B3 F1 H4 Mg4 O6 (space group #3) by r2SCAN meta-GGA -> electronic permittivity 2.08
C1 Mg1 N2 (space group #166) by r2SCAN meta-GGA -> electronic permittivity 3.22
high-cristobalite AlPO4 by r2SCAN meta-GGA -> electronic permittivity 1.95, lowest optical vibration at Γ -85 cm⁻¹, highest vibration at Γ, with the longitudinal shift 1289 cm⁻¹; vs experiment: AlPO4 (P3221): electronic permittivity 2.35 (along c, optical value quoted from Weber's handbook)
Ge2 O6 Pb1 (space group #162) by r2SCAN meta-GGA -> electronic permittivity 5.59, lowest optical vibration at Γ 141 cm⁻¹, highest vibration at Γ, with the longitudinal shift 703 cm⁻¹